Calculated properties

- ordered NbAs$_{0.25}$P$_{0.75}$ in Cm: PET-OMAD-S (machine-learned potential) average volume per atom 16.0 Å3/atom
- SnSiGeO$_{6}$ in P1, (010) in-plane biaxial strain of +1.6%: DFT (PBEsol) average volume per atom 14.6 Å3/atom
- RuNi$_{2}$Si in Fm$\bar{3}$m: LAK density of states N(E) averaged over approximately E$_{F}$ ± 0.2 eV 0.948 states/eV per atom, Fermi velocity averaged over the Fermi surface 1.995 10⁵ m/s
- K$_{2}$Na$_{2}$GeSe$_{4}$ in Fddd: DFT (PBE) ΔE$_{f}$ -0.95 eV/atom
- In$_{3}$PAsSb in P3m1: PET-MAD-S 1.6 (machine-learned potential) ΔE$_{f}$ -0.29 eV/atom
- ordered MoS$_{0.5}$SeTe$_{0.5}$ in P3m1, (0001) in-plane biaxial strain of -0.8%: PBE+D3(BJ) total energy per atom referenced to zero strain 1.920 meV per atom, average of the two in-plane principal stresses (tension taken as positive) -1.800 GPa
- K2NaAlF6 in Fm-3m, +2% biaxial strain in the (111) plane, other dimensions held: DFT (PBEsol) calculated smallest direct gap 6.771 eV
- ordered PbSnTe$_{0.5}$S$_{0.5}$Se in P4/mmm, (100) in-plane biaxial strain of +0.75%: DFT-LDA total energy per atom referenced to zero strain 1.019 meV per atom, average of the two in-plane principal stresses (tension taken as positive) 0.783 GPa
- ordered In$_{0.5}$GaAl$_{0.5}$O$_{3}$ in R3: DFT (PBE) (remark: doubtful) reciprocal of the direction-averaged inverse hole effective mass 1.652 m_e
- ordered In$_{0.25}$Ga$_{0.25}$Al$_{0.5}$P in Cm, (001) in-plane biaxial strain of -3%: GFN1-xTB (tight binding) average volume per atom 22.0 Å3/atom
- ZnPbAl in P4mm: SevenNet-0 (machine-learned potential) C$_{11}$ 46.48 GPa, C$_{12}$ 35.57 GPa, C$_{13}$ 39.89 GPa, C$_{33}$ 58.61 GPa, C$_{44}$ -0.67 GPa
- SnSi7Ge8 in Cm, +2.4% biaxial strain in the (100) plane, other dimensions held: HSE06@PBE calculated band-gap energy 0.54 eV
- CoNiAl$_{2}$ in P2/m, (010) in-plane biaxial strain of -1.5%: WC density of states N(E) averaged over approximately E$_{F}$ ± 0.2 eV 0.708 states/eV per atom, Fermi velocity averaged over the Fermi surface 3.466 10⁵ m/s, near-E$_{F}$ spin polarization -23.76 %, largest on-site spin moment 0.487 μB
- CoAg$_{2}$Cu$_{2}$ in R3m: MACE-MPA-0 (machine-learned potential) C$_{44}$ 33.42 GPa, polycrystalline Poisson's ratio ν (Hill average) 0.344, longitudinal wave speed c$_{L}$ in a polycrystal 4.301 km s⁻¹, polycrystalline transverse sound velocity 2.100 km s⁻¹, Debye temperature Θ$_{D}$ from the average sound velocity 288.6 K
- VNb$_{2}$TaO$_{8}$ in P2/m, (100) in-plane biaxial strain of -0.5%: DFT (PBE) unit-cell parameter a 4.865 Å, lattice parameter c 9.642 Å, crystallographic density D$_{x}$ 6.477 g/cm3, mean nearest-neighbour distance 1.973 Å, strain component in the direction normal to (100) 0.597 %
- antiperovskite Sc3InB in Pm-3m: DFT (PBEsol) crystallographic density D$_{x}$ 4.335 g/cm3, mean nearest-neighbour distance 2.511 Å, unit-cell parameter a 4.638 Å, avg. NN distance at the B site (6 neighbors) 2.319 Å; vs experimental value: a = 4.56 Å (diffraction)
- HfWNb2N4 in P2/m: DFT-LDA density of states N(E) averaged over approximately E$_{F}$ ± 0.2 eV 0.455 states/eV per atom
- cubic perovskite SrZrO$_{3}$: DFT (PBE) average volume per atom 14.7 Å3/atom; vs experimental value: SrZrO3 (Pnma): volume = 13.79 Å³/atom (diffraction)
- La$_{2}$PdZn in P4/mmm: SCAN (remark: doubtful: it includes the strain energy of another functional's geometry) ΔE$_{f}$ -0.58 eV/atom
- 4H-Au in P6$_{3}$/mmc: vdW-DF2 (remark: without LO-TO splitting) maximum zone-center phonon frequency (no LO-TO splitting) 117 cm-1
- Fe$_{2}$PtMn in I4/mmm: DFT (PBEsol) (remark: not the ground state) average volume per atom 12.8 Å3/atom
- hexagonal GeO$_{2}$, (11$\bar{2}$0) in-plane biaxial strain of +1.5%: DFT (PBE) (remark: doubtful) reciprocal of the direction-averaged inverse hole effective mass 5.234 m_e
- Nb$_{2}$Co$_{3}$Ag in R$\bar{3}$m: DFT (PBE) unit-cell parameter a 4.855 Å, lattice parameter c 12.59 Å, crystallographic density D$_{x}$ 9.119 g/cm3, mean nearest-neighbour distance 2.577 Å
- Ru$_{3}$Pt in Pmm2: MACE-MPA-0 (machine-learned potential) average volume per atom 14.1 Å3/atom